- Ga10PdLa2 (101) surface [I4/mmm], t_film = 12.9 Å: PBEsol surface energy 0.96 J/m2
- PtIr3Zr2Si4 [C222], Zr-site Hf, 1 of 6 replaced: r2SCAN+D3(BJ)+SOC (remark: doubtful: it includes the strain energy of another functional's geometry) substitution energy 0.46 eV
- C15 NbCo2 [Fd-3m], Hf substituting for Nb, 1 in 8: r2SCAN (remark: doubtful: the cells may be in different spin or electronic states, so their differences needn't come from the stated change) density of states within about 0.4 eV of the Fermi level 1.034 states/eV per atom, net spin moment of the cell 24.87 μB
- FePd2Ni5 [I4/mmm], (100) surface, 9.1 Å film: HSE12s theoretical band gap 0.00 eV
- ZnAgPdBa (11-20) surface [R3m], t_film = 11.2 Å: r2SCAN+D3(BJ)-ATM surface energy 0.88 J/m2
- PtAgBi6 [R-3], (11-20) surface, 10.5 Å film: HSE06 density of states within about 0.2 eV of the Fermi level 0.399 states/eV per atom
- ZnAs2 [P21/c]: PBE0 theoretical widest gap near the Fermi level 1.618 eV, theoretical gap between filled and empty levels 1.618 eV; vs measured: band gap 0.9 eV (298 K)
- Ti4CoBi2 [I4/mcm]: HSEsol density of states within about 0.4 eV of the Fermi level 0.524 states/eV per atom
- PtGeTe (010) surface [Pca21], t_film = 12.6 Å: r2SCAN-L (remark: doubtful: it includes the strain energy of another functional's geometry) surface energy 0.50 J/m2
- SnPd4Sc2Mg (11-20) surface [R-3m], t_film = 9.1 Å: HSE06 theoretical band gap 0.00 eV
- SnSrTeO6 (11-20) surface [P312], t_film = 8.0 Å: SCAN+rVV10 electron affinity 4.92 eV
- Ge2Sb2SeTe4 [Cm], Pb substituting for Sb (next to 2 Se and 4 Te), 1 in 8: HSE06 (remark: doubtful) theoretical widest gap near the Fermi level 0.380 eV, theoretical gap between filled and empty levels 0.000 eV; vs measured: Ge2Sb2SeTe4 (alloy, R-3m): band gap 0.59 eV (film, FTIR reflectance and ellipsometry)
- Al3AgAu4Ca2 [C222], Al-site Hg (5-fold site), 1 of 9 replaced: OFR2 density of states within about 0.4 eV of the Fermi level 0.415 states/eV per atom
- InGaS2Se [Cm], (010) surface, 5.7 Å film: TM ionization energy 5.99 eV
- Ga2Co4Ca3 (010) surface [C2/m], t_film = 6.1 Å: r2SCAN theoretical band gap 0.00 eV
- IrPTe [Pmn21]: SOGGA formation energy -0.51 eV/atom
- Ag6RbCsTe3S [Cm]: HSE06 shear modulus (Hill average) 5.03 GPa, Young's modulus (Hill average) 12.76 GPa, energy of mixing from CsRbAg6Te4 and CsRbAg6S4 in the C2/m structure 2.436 meV/atom, Poisson's ratio (Hill average) 0.269, longitudinal speed of sound in a polycrystal 1.846 km/s, transverse speed of sound in a polycrystal 1.037 km/s
- AuGa3Y4 [Cm]: HSE06 theoretical band gap 0.00 eV
- Al3Ru2 [I4/mmm]: optB86b-vdW density of states within about 0.4 eV of the Fermi level 0.331 states/eV per atom
- ordered In0.2Al0.8P [I-4]: r2SCAN+D3(BJ)-ATM volume 21.2 Å³/atom
- Ga2O3 [P63/mmc], neutral F interstitial, 40-atom cell, O-rich: HSE06 formation energy 1.95 eV
- Al2Ga8AsPSb8 [Cm]: PET-OMat-S (machine-learned potential) longitudinal speed of sound in a polycrystal 4.197 km/s, transverse speed of sound in a polycrystal 2.435 km/s, elastic Debye temperature 263.3 K
- SnGa2Sr5 [Fmmm], neutral Sr vacancy (8-fold site), supercell of 32 atoms: r2SCAN density of states within about 0.4 eV of the Fermi level 0.670 states/eV per atom
- AgLaSrSe3 [C2/m]: HSE12 theoretical widest gap near the Fermi level 2.134 eV, theoretical gap between filled and empty levels 2.134 eV
- Cs2NaTiF6 [Fm-3m], neutral Ti interstitial, 30-atom cell, from the pure elements: rMS-RPBEl (remark: doubtful: it includes the strain energy of another functional's geometry) formation energy 4.82 eV
- ordered In0.2Ga0.8Sb [Imm2]: GW (G0W0@r2SCAN) onset of strong absorption (10 per μm) 1.973 eV, reflectance at 589 nm 42.71 %, refractive index at 193 nm 0.987, extinction coefficient at 193 nm 2.586
- Al2CuAg2 (010) surface [Imm2], t_film = 3.8 Å: PBEsol surface energy 1.33 J/m2
- MnPd6In [P4/mmm]: MGGAC density of states within about 0.4 eV of the Fermi level 0.712 states/eV per atom, spin polarisation near the Fermi level -11.43 %, largest spin moment on one atom 4.189 μB
- Ni2Se3 (0001) surface [R-3c], t_film = 13.0 Å: LDA (remark: doubtful: it includes the strain energy of another functional's geometry) surface energy 0.31 J/m2
- CuNi3Co3 [P63/m], Ni-site Pt, 1 of 12 replaced: r2SCAN density of states within about 0.4 eV of the Fermi level 0.921 states/eV per atom, spin polarisation near the Fermi level -68.24 %, net spin moment of the cell 31.57 μB, largest spin moment on one atom 2.019 μB
- CaSc4Ni5 [P4/mmm]: PBEsol density of states within about 0.2 eV of the Fermi level 0.608 states/eV per atom
- Ca3N2 (11-20) surface [P-3m1], t_film = 9.6 Å: r2SCAN+rVV10 electron affinity 2.08 eV